Ba$_2$Ag$_2$PSb in P$\bar{6}$m2 by DFT-HSE06 -> computed electronic band gap 0.4 eV
In$_6$AlBN$_2$P$_6$ in Imm2, [010] axis strained uniaxially by +1.5% by DFT-PBE -> computed electronic band gap 0.0 eV
HfNiSi in F$\bar{4}$3m, [001] axis strained uniaxially by +1.5% by DFT-HSE06 -> computed electronic band gap 0.8 eV
MnFeP2 in Cm by DFT-PBEsol -> computed electronic band gap 0.0 eV
Nb$_4$As$_2$O in P$\bar{6}$m2 by WC -> computed electronic band gap 0.0 eV
BaMg$_2$P$_2$ in P$\bar{3}$m1, (0001) plane strained biaxially by +2.25% by optB88-vdW (remark: doubtful: the cell isn't fully relaxed) -> computed electronic band gap 1.2 eV
GeSiO$_4$ in I4$_1$md, [001] axis strained uniaxially by +0.75% by PBE0@PBE -> computed electronic band gap 5.7 eV
rock salt InP in Fm$\bar{3}$m by AM05 -> computed electronic band gap 0.0 eV; vs observed: InP (sphalerite, F-43m): band gap 1.3 eV
Ga$_4$Se$_3$S in P3m1, (0001) plane strained biaxially by +1% by r²SCAN+D3(BJ) -> computed electronic band gap 1.1 eV
3R-MoSe$_2$, (0001) plane strained biaxially by -3% by HSE06@PBE -> computed electronic band gap 1.3 eV; vs observed: MoSe2 (R3m): optical gap 1.54 eV (nanostructure, 1 layer, photoluminescence)
GeSi$_2$C$_2$Sn in P3m1, (0001) plane strained biaxially by +2.25% by optB88-vdW -> computed electronic band gap 0.0 eV
BaHfO2F2 in R3m, at 4.5 GPa by HSE06@PBE -> computed electronic band gap 6.5 eV